When trigonal Hf3S5Se (P3m1, #156) is calculated with PET-OMAD-S+D3(BJ) (machine-learned potential), the lowest optical phonon at the zone centre (negative if imaginary) is 27.23 cm⁻¹. We ran PBEsol on rhombohedral Ir3VO6 (R3, #146) and found that its volume is 11 Å³ per atom. We ran MACE-MPA-0 (machine-learned potential) on tetragonal LaBiAl2O6 (I-42m, #121) ((001)-plane biaxial strain: +1.2%) and found that its volume is 11 Å³ per atom. We ran LDA on monoclinic Mg2Cd2CaZnO6 (Cm, #8) (remark: doubtful) and found that its hole mass (harmonic mean over directions) is 2.487 m_e. When monoclinic ordered W0.25Mo0.75S2 (Cm, #8) (+1.5% strain applied along the [001] axis) is calculated with HSE03, the theoretical smallest direct gap is 1.838 eV. When tetragonal HfZrSiGeO8 (I-4m2, #119) (+3% strain applied along the [110] axis) is calculated with PET-OMat-S (machine-learned potential), the volume is 12 Å³ per atom. When W7Nb (P-4m2) is calculated with r2SCAN, the density of states within about 0.2 eV of the Fermi level is 0.438 states/eV per atom. We ran PET-OMat-S (machine-learned potential) on tetragonal Ti3Pt2NiGe3 (I-4m2, #119) and found that its volume is 17 Å³ per atom. We ran SevenNet-l3i5 (machine-learned potential) on monoclinic Au10CdSn (C2, #5) ((001)-plane biaxial strain: -1.5%) and found that its volume is 19 Å³ per atom. We ran GFN1-xTB (tight binding) on tetragonal PbSi4Ge5 (I-4m2, #119) and found that its elastic constant C33 is 100.7 GPa, its elastic constant C44 is 36.15 GPa, its Poisson's ratio (Hill average) is 0.305, its longitudinal speed of sound in a polycrystal is 4.905 km/s, its transverse speed of sound in a polycrystal is 2.598 km/s and its elastic Debye temperature is 296.8 K. We ran revPBE on orthorhombic HAlO2 (Pmn21, #31) and found that its theoretical smallest direct gap is 6.097 eV. We ran r2SCAN on monoclinic Na2LaYO4 (C2/m, #12) and found that its hole mass (harmonic mean over directions) is 1.525 m_e. When BaSrTi2O6 (Fm-3m) is calculated with HSE06, the theoretical smallest direct gap is 3.311 eV. Experiment gives BaSrTi2O6 (alloy, Pm-3m) a smallest direct gap of 3.96 eV (film, optical transmittance). When B1 cadmium selenide is calculated with PET-MAD-S 1.6 (machine-learned potential), the volume is 23 Å³ per atom. Experimentally, CdSe (P63mc) has a volume of 28.05 Å³/atom (diffraction). When a nanosheet of tantalum disulfide is calculated with BLYP (remark: without LO-TO splitting), the highest zone-center phonon is 346 cm⁻¹. We ran LDA on tetragonal ordered InAs0.5Sb0.5 (P-4m2, #115) ((100)-plane biaxial strain: -0.75%) and found that its energy relative to the unstrained cell is 1.019 meV/atom and its mean in-plane stress, positive in tension is -0.730 GPa.